Benchmark for CHKN2 (P212121)

### Volume
| source | value | notes |
|---|---|---|
| r2SCAN+rVV10 | 13.9 Å³/atom | calculated |
| lab | 14.52 Å³/atom | diffraction |